DFT results

## Pd3Fe (Pm-3m), on the lattice of Ni3Fe
EAM (force field) results
bulk modulus B0: 501 GPa
experiment: Pd3Fe (atomically ordered cubic (Cu3Au type), Pm-3m): bulk modulus 183 GPa (high-pressure powder neutron diffraction)

## rhombohedral BiTe (R-3m, #166)
PBE+D3(BJ) results
density ρ: 8.727 g/cm3
nearest-neighbor distance averaged over all atoms: 3.203 angstrom
unit-cell edge length a: 4.805 angstrom
lattice constant c: 9.609 angstrom
shortest interatomic distance involving Bi: 3.203 angstrom
experiment: BiTe (tsumoite, P-3m1): density 8.23 g/cm³ (calculated from X-ray cell)

## tetragonal GeSb₂S₄ (I-4m2, #119)
PBE+SOC results
remark: doubtful: it includes the strain energy of another functional's geometry
heat of formation: -0.14 eV/atom

## trigonal Ge₂As₂Te₅ (P-3m1, #164), biaxially strained by -1% in the (0001) plane
LDA results
V/N: 25.5 Å³ per atom

## tetragonal HfSe₂ (P4₂/nmc, #137), pressurized to 0.5 GPa
PET-OMat-S+D3(BJ) (machine-learned potential) results
V/N: 23.2 Å³ per atom

## AuSb4 (C2/c)
r2SCAN results
V/N: 27.9 Å³ per atom

## monoclinic LaAgSTe (P2₁/c, #14), biaxially strained by -0.8% in the (010) plane
MACE-MPA-0 (machine-learned potential) results
V/N: 25.5 Å³ per atom

## orthorhombic Al₄TeSeP₂ (Fmm2, #42)
PBEsol results
N(E) within ~0.2 eV of EF: 0.310 states/eV per atom

## orthorhombic GeSiO₄ (Cmmm, #65), ε_[100] = +0.8%, uniaxial
PET-OMAD-S (machine-learned potential) results
strain energy per atom: 0.839 meV atom⁻¹
σ_uniaxial (tensile > 0): 3.818 GPa

## orthorhombic Pb₂ZrTiO₆ (Pmm2, #25), initial structure: Pm
PBEsol results
ΔE (vs. Pmm2 phase): -0.01 meV atom⁻¹

## orthorhombic In₃PAs₂ (Pmm2, #25)
GFN1-xTB (tight binding) results
G_Hill: 16.41 GPa
isotropic Young's modulus in the Voigt–Reuss–Hill (VRH) scheme: 44.96 GPa
Hill-averaged Poisson ratio: 0.370
Vickers hardness (empirical model): 2.478 GPa
longitudinal acoustic velocity (polycrystalline average): 3.879 km/s
transverse sound velocity vt of the polycrystalline aggregate: 1.762 km/s

## SiSn (C222)
LDA results
heat of formation: 0.31 eV/atom

## cubic Ti₄Co₃Ni₅Sn₄ (P-43m, #215)
SevenNet-0 (machine-learned potential) results
remark: without LO-TO splitting
highest phonon wavenumber at q = 0 (without LO–TO splitting): 212 1/cm

## rhombohedral Ni₄GeSi₃ (R3, #146), biaxially strained by -1.5% in the (11-20) plane
MACE-MPA-0 (machine-learned potential) results
V/N: 11.5 Å³ per atom

## rhombohedral CdHgSSe (R3m, #160)
MACE-MPA-0 (machine-learned potential) results
remark: without LO-TO splitting
highest phonon wavenumber at q = 0 (without LO–TO splitting): 238 1/cm

## trigonal Pd₂Ni₂SeSTe₂ (P3m1, #156)
PET-OMat-S (machine-learned potential) results
V/N: 18.2 Å³ per atom

## GeSi2 (Imm2), at 2 GPa
GFN1-xTB (tight binding) results
calculated energy gap: 0.30 eV

## BiAsSe2Te (R3m)
LDA results
heat of formation: -0.20 eV/atom

## trigonal Mg₈S₅Se₃ (P3m1, #156)
TPSS results
remark: doubtful: it includes the strain energy of another functional's geometry
heat of formation: -1.43 eV/atom

## orthorhombic SrTiO₃ (Amm2, #38), biaxially strained by +1% in the (010) plane
PBE results
lowest zone-centre optic mode frequency (negative when imaginary): -114.5 1/cm
mean electronic dielectric constant ε∞: 5.843
directionally averaged long-wavelength refractive index: 2.417
experiment: unstrained SrTiO3 (Pm-3m): electronic permittivity 6.2 (from n squared), refractive index 2.49 (average index, visible)

## GaAlP2 (R3m), on the lattice of GaAlAs2
PET-MAD-S 1.6+D3(BJ) (machine-learned potential) results
remark: without LO-TO splitting
highest phonon wavenumber at q = 0 (without LO–TO splitting): 384 1/cm

## orthorhombic SiGe (Imm2, #44)
HSE06 results
calculated energy gap: 1.02 eV
experiment: Si0.5Ge0.5 (alloy, amorphous): optical gap 1.43 eV (film, hydrogenated a-Si,Ge:H, about 50 at.% Ge, magnetron sputtered, Tauc plot)

## face-centered cubic Sc
PBEsol results
N(E) within ~0.2 eV of EF: 1.843 states/eV per atom
average Fermi velocity: 2.772 10⁵ m/s
G_Hill: 25.05 GPa
isotropic Young's modulus in the Voigt–Reuss–Hill (VRH) scheme: 65.10 GPa
C11: 74.09 GPa
C12: 44.11 GPa
experiment: Sc (P63/mmc): shear modulus 29 GPa (polycrystal, 296 K); Sc (α, P63/mmc): Young's modulus 74.4 GPa (300 K)

## monoclinic PtNi₆ (C2/m, #12), ferromagnetic
PBEsol results
N(E) within ~0.4 eV of EF: 1.524 states/eV per atom
DOS spin polarization near EF: -59.13 %
maximum local spin moment: 0.663 Bohr magnetons

## monoclinic WRuN₂ (Cc, #9)
PET-OMat-S (machine-learned potential) results
G_Hill: 82.27 GPa
isotropic Young's modulus in the Voigt–Reuss–Hill (VRH) scheme: 219.1 GPa
Hill-averaged Poisson ratio: 0.332
longitudinal acoustic velocity (polycrystalline average): 5.164 km/s
transverse sound velocity vt of the polycrystalline aggregate: 2.592 km/s
Debye temperature (elastic): 393.9 K

## monoclinic CdHg₅Te₆ (C2, #5)
PBE results
heat of formation: -0.15 eV/atom

## monoclinic Cs₂Cu₂Cl₃Br₃ (Cm, #8)
PBEsol results
maximum local spin moment: 0.449 Bohr magnetons

## monoclinic CrMnV₂O₈ (C2/m, #12), biaxially strained by -0.5% in the (001) plane
MACE-MPA-0 (machine-learned potential) results
V/N: 12.6 Å³ per atom

## orthorhombic CoNi₂Sn₆ (Immm, #71)
PET-OMat-S (machine-learned potential) results
G_Hill: 29.35 GPa
isotropic Young's modulus in the Voigt–Reuss–Hill (VRH) scheme: 78.47 GPa

## CaMn3PtO6 (R-3c)
PBE+U results
heat of formation: -1.83 eV/atom

## tetragonal LiAlSn₂P₄ (I-4, #82)
PBE+D3(BJ) results
conduction-band effective mass: 0.24 m_e

## hexagonal AlN (P-6m2, #187)
LDA results
remark: doubtful: it relaxed to a cell whose proportions differ from the given one's by over 8%; without LO-TO splitting
highest phonon wavenumber at q = 0 (without LO–TO splitting): 860 1/cm
experiment: AlN (F-43m): highest zone-centre phonon 646 cm⁻¹ (film, infrared spectroscopic ellipsometry)